How well do first-principles methods describe La2CuO4 (Cmce)?

Shear modulus: calculated: DFT (r2SCAN) 64.8 GPa; r2SCAN+U 65 GPa; r2SCAN+U+rVV10 69 GPa; r2SCAN+rVV10 67 GPa | experiment: 63 GPa (ceramic, corrected to zero porosity); 62.92 GPa (ceramic, corrected to zero porosity)
Highest zone-center phonon (calculated without LO-TO splitting): calculated: DFT (r2SCAN) 658.9 cm⁻¹; PBEsol+U 667 cm⁻¹; DFT (PBEsol) 661.9 cm⁻¹; MACE-MPA-0 (machine-learned potential) 592.6 cm⁻¹ | experiment: 684 cm⁻¹ (10 K, infrared reflectance with Kramers-Kronig analysis)